Benchmark for YCuS2 (Pnma)

Volume: measured: 21.06 Å³/atom (diffraction) | calculated: PET-MAD-S 1.6 (machine-learned potential) 20.31 Å³/atom; PET-OMAD-S (machine-learned potential) 19.98 Å³/atom; PBE 20.93 Å³/atom; SevenNet-l3i5 (machine-learned potential) 20.92 Å³/atom; r2SCAN+rVV10 20.46 Å³/atom; r2SCAN+D4 20.49 Å³/atom; r2SCAN 20.72 Å³/atom; PBE+D3(BJ) 19.63 Å³/atom; HSE06 20.85 Å³/atom; PBEsol 19.97 Å³/atom